Task: estimate the r2SCAN+rVV10 result for Co3In2P4 in Pm.
Answer: computed band gap 0.00 eV

Task: estimate the r2SCAN+DMFT at 600 K with a fixed double counting, paramagnetic result for Co₃NiY₂ in R3̄m (double counting: fixed, bands: r2scan, kelvin: 600).
Answer: paramagnet's gap by DMFT 0.0 eV, paramagnet's largest lasting local moment along one axis by DMFT 0.40 μB and largest instantaneous local moment along one axis by DMFT 1.47 μB

Task: estimate the r2SCAN+U result for NiO₆SiY₂ in Pca2₁.
Answer: density 4.97 g/cm³ and energy above competing phases 100 meV/atom

Task: estimate the r2SCAN result for F₇Sr₂Y in R3̄.
Answer: net moment 0.00 μB per atom

Q: What does r2SCAN give for AsSiTa in P4/nmm?
A: The density is 9.77 g/cm³, the energy above competing phases is -48 meV/atom, the cohesive energy is 5.71 eV/atom and the states at Fermi level is 0.24 per eV per atom.

Task: estimate the r2SCAN+U result for CdMn₃O₈Ti₂ in Imm2.
Answer: computed band gap 0.97 eV

Q: What does r2SCAN+rVV10 give for Ag3PtSbTe4 in Pc?
A: The energy of formation is -0.12 eV per atom.

Q: What does r2SCANh give for ordered Cs₀.₇₅Na₀.₂₅Ge₀.₅Si₀.₅ in Pnma?
A: The computed band gap is 2.08 eV.

Q: What does DD-r2SCANH with spin-orbit coupling give for AuCs₄Cu₃Se₂Te₁₄ in P1?
A: The excess of the least direct gap over the band gap by DD-r2SCANH is 0.05 eV.

Q: What does r2SCAN+U give for CoMnO₅Y in C2/c?
A: The computed least direct gap is 1.43 eV.

Q: What does r2SCAN give for CoMo₂S₄ in C2/m?
A: The volume is 15.8 Å³ per atom.
In experiments on CoMo2S4 (C2/m), the volume is 15.82 Å³/atom (diffraction).

Q: What does r2SCAN give for Sc2Ir4PtAlB2 in P4/mbm?
A: The volume is 13.4 Å³ per atom.

Q: What does r2SCAN give for Co₂FeMn in P4/mmm?
A: The energy of formation is -0.20 eV per atom.

Q: What does r2SCAN give for ordered Ba₀.₅Ca₀.₅ZrO₃ in R3?
A: The volume is 14.1 Å³ per atom.

Task: estimate the r2SCAN result for BaIn₂Mg₂N₄ in C2/m.
Answer: net moment 0.00 μB per atom

Task: estimate the r2SCAN+rVV10 result for MoO₇Si₂ in P2₁.
Answer: volume 12.7 Å³ per atom

Task: estimate the r2SCAN result for MgMn3Ni4Sb4 in P-43m.
Answer: largest atomic moment 3.91 μB, magnetisation 0.67 T, size of the spin polarisation at Fermi level 38 % and lead of parallel spins over the best other order 82 meV per magnetic atom

Task: estimate the r2SCAN+rVV10 result for Cu₂MgSiTe₄ in C2/m.
Answer: net moment 0.00 μB per atom

Task: estimate the r2SCAN+U result for O₆V₂Zr in I4/mmm.
Answer: largest atomic moment 0.69 μB, magnetisation 0.00 T and lead of parallel spins over the best other order -9 meV per magnetic atom

Q: What does r2SCAN give for the (0 1 2) surface plane of ordered CrAs₀.₅P₀.₅ in Pmmn?
A: The surface energy is 1.30 J/m².

Task: estimate the r2SCAN result for Re₉W₃Zr₄ in Pm3̄m.
Answer: volume 16.3 Å³ per atom

Q: What does r2SCAN+rVV10 give for Bi₄Cr₂Sn in P2₁/m?
A: The largest atomic moment is 2.89 μB, the magnetisation is 0.00 T and the size of the spin polarisation at Fermi level is 13 %.

Q: What does r2SCAN+rVV10 give for Be₂Cu₂HgO₆ in P1?
A: The density is 6.78 g/cm³ and the cohesive energy is 4.44 eV/atom.

Q: What does r2SCAN give for the (210) surface of MgMnNi4 in F-43m?
A: The surface energy is 2.05 J/m².

Task: estimate the r2SCAN+U+rVV10 result for ReF₄ (rhenium tetrafluoride) in Cmce.
Answer: lead of parallel spins over the best other order -62.1 meV per magnetic atom

Task: estimate the r2SCAN+U+rVV10 result for the (1 0 1) surface plane of CuMnO₄V in Pnma (remark: perhaps lowered by a distortion).
Answer: surface energy 0.77 J/m²

Task: estimate the r2SCAN+U+rVV10 result for BiCoMn₂O₆ in P2/c.
Answer: density 7.40 g/cm³ and energy above competing phases 43 meV/atom

Q: What does r2SCAN+rVV10 give for O₄SeSn₂ in P3̄m1 (remark: the magnetic order is undecided)?
A: The net moment is 0.07 μB per atom.

Q: What does r2SCAN give for Li₈Ni₆O₁₅Zn₂ in I4/mmm?
A: The bulk modulus is 149 GPa.

Q: What does r2SCAN give for the (1 0 0) surface plane of Ba₄Mn₂O₁₁SbTi in I4₁md?
A: The surface energy is 0.93 J/m².

Task: estimate the r2SCAN result for the (0 0 1) surface plane of Cr₂FeP₃ in Pnma.
Answer: work function 5.08 eV

Task: estimate the r2SCAN result for CIn₄ in P2₁/m.
Answer: density 6.76 g/cm³, cohesive energy 3.43 eV/atom and states at Fermi level 0.36 per eV per atom